Simulation summary

TaWN2 [Pmn21] / r²SCAN / enthalpy of formation: -0.49 eV atom⁻¹
CaAu4P2 [R-3m] / HSE06 / density of states N(E) averaged over approximately E_F ± 0.2 eV: 0.111 states/eV per atom
VPd [Pmma] / PBEsol+DMFT / largest persistent d-electron local moment in the paramagnet: 0.790 μB / largest instantaneous d-electron local moment: 2.122 μB / mass enhancement m*/m: 1.713
ordered Sn0.375Ge0.625 [R3m] / rSCAN / density of states N(E) averaged over approximately E_F ± 0.2 eV: 0.091 states/eV per atom
TaAlRu3 [Cmcm] / HSE06 / density of states N(E) averaged over approximately E_F ± 0.2 eV: 0.230 states/eV per atom
CuInSn [P42/mmc], on the lattice of AuInSn / r²SCAN / density of states N(E) averaged over approximately E_F ± 0.2 eV: 0.364 states/eV per atom / ħω_p (directional average): 7.446 eV / intraband plasma frequency ω_p (E ∥ ab): 7.536 eV / Drude plasma frequency for light polarized along c: 7.263 eV / orientationally averaged ρλ figure of merit: 10.56 10⁻¹⁶ Ω m² / product of resistivity and electron mean free path in the ab plane: 10.36 10⁻¹⁶ Ω m²
TaSe2H [R3m] / HSE06+D3 (remark: without LO-TO splitting) / highest-frequency Γ mode without LO–TO splitting: 1336 cm^-1
Sr2PtH4 [I4/mmm] / HSE06 / mean atomic volume: 14.8 A^3/atom
ordered Mg0.2Hg0.4Zn0.4S [R3m] / r²SCAN (remark: doubtful: two programs disagree under PBEsol) / κ_ph ∥ c at 300 K: 0.634 W/mK
SnTiS2Se2 [C2] / r²SCAN (remark: doubtful: it includes the strain energy of another functional's geometry) / enthalpy of formation: -0.76 eV atom⁻¹
Be2SnGeAs4 [I-4], +2% biaxial strain in the (001) plane / mBEEF / elastic strain energy: 7.265 meV per atom / average of the two in-plane principal stresses (tension taken as positive): 2.727 GPa
2H-silicon carbide, uniaxially strained by -1.5% along [0001] / r²SCAN / mean atomic volume: 10.2 A^3/atom; vs lab value: unstrained SiC (P63mc): volume = 10.34 Å³/atom (diffraction)
Zn2CdHgS3Se [Pm] / HSE06 / mean Cd–neighbor distance (4 nearest neighbors): 2.556 Å / mean Zn–neighbor distance (4 nearest neighbors): 2.396 Å
Ta2Te [P4/nmm] / r2SCAN+D3(BJ) / cell length a: 3.440 Å / lattice constant c: 10.83 Å / ρ: 12.68 g/cc / average nearest-neighbor distance: 2.872 Å
CuAgCdGeS2Te2 [C2] / PET-OMat-S (machine-learned potential) / enthalpy of formation: -0.25 eV atom⁻¹
Sc2RhNi [P4/mmm], in the unit cell of Sc2RhPd / r²SCAN / minimum optical phonon frequency ω_min at the Γ point (imaginary modes negative): 114.0 cm^-1
Pt5Ge [C2/m] / MACE-MPA-0 (machine-learned potential) (remark: without LO-TO splitting) / highest-frequency Γ mode without LO–TO splitting: 222 cm^-1
ordered Ga0.75Al0.25P0.75As0.25 [Pmm2] / r2SCAN+D3(BJ)-ATM / mean atomic volume: 20.7 A^3/atom
Zn2HgSnS4 [Pmm2] / r²SCAN / calculated bandgap: 0.00 eV
BSi2As [I-42d], +1.5% (001) biaxial strain / HSE06 / calculated lowest direct bandgap: 0.630 eV / elastic strain energy: 5.249 meV per atom / average of the two in-plane principal stresses (tension taken as positive): 3.432 GPa
antiperovskite Ni3ZnC, +1.6% (001) biaxial strain / r2SCAN-L / density of states N(E) averaged over approximately E_F ± 0.2 eV: 0.955 states/eV per atom / elastic strain energy: 6.416 meV per atom / average of the two in-plane principal stresses (tension taken as positive): 5.837 GPa
CdY3C [Pm-3m] / r²SCAN / ρ: 5.413 g/cc / average nearest-neighbor distance: 2.670 Å / cell length a: 4.932 Å / avg. NN distance at the Cd site (12 neighbors): 3.488 Å
Ag2HgSnS2Se2 [Fmm2] / PET-OMAD-S (machine-learned potential) / minimum optical phonon frequency ω_min at the Γ point (imaginary modes negative): 24.00 cm^-1
LaRuCoAs2 [I-4m2] / BLYP / mean atomic volume: 20.1 A^3/atom
BeCuGaSe3 [Cm] / PBEsol / bulk modulus K: 73 GPa
C54 TiSi2 [Fddd], -1.2% uniaxial strain along [100] / AM05 / mean atomic volume: 13.6 A^3/atom; vs lab value: unstrained TiSi2 (Fddd): volume = 14.14 Å³/atom (diffraction)
Cs2RbRhF6 [R-3] / r²SCAN (remark: doubtful) / static dielectric constant ε_0: 7.3
Ca6Sn2O [Fm-3m] / SevenNet-l3i5 (machine-learned potential) / aggregate compressional wave velocity V_P: 4.315 km s⁻¹ / transverse acoustic velocity v_T in polycrystalline form: 2.495 km s⁻¹ / elastic-constant Debye temperature T_D: 275.2 K
MgCuPdAu [Pmmm] / HSE06 / transverse acoustic velocity v_T in polycrystalline form: 2.228 km s⁻¹ / elastic-constant Debye temperature T_D: 299.9 K
RbH2I [Pmmn] / r2SCAN+D3(BJ) / minimum optical phonon frequency ω_min at the Γ point (imaginary modes negative): -200.8 cm^-1
Pb6GeSn5 [P3m1] / r2SCAN+rVV10 (remark: doubtful: it includes the strain energy of another functional's geometry) / enthalpy of formation: 0.21 eV atom⁻¹
ordered Cs1.25K0.75S0.5Se0.5 [Cm], uniaxially strained by +1.2% along [100] / r²SCAN / calculated bandgap: 2.27 eV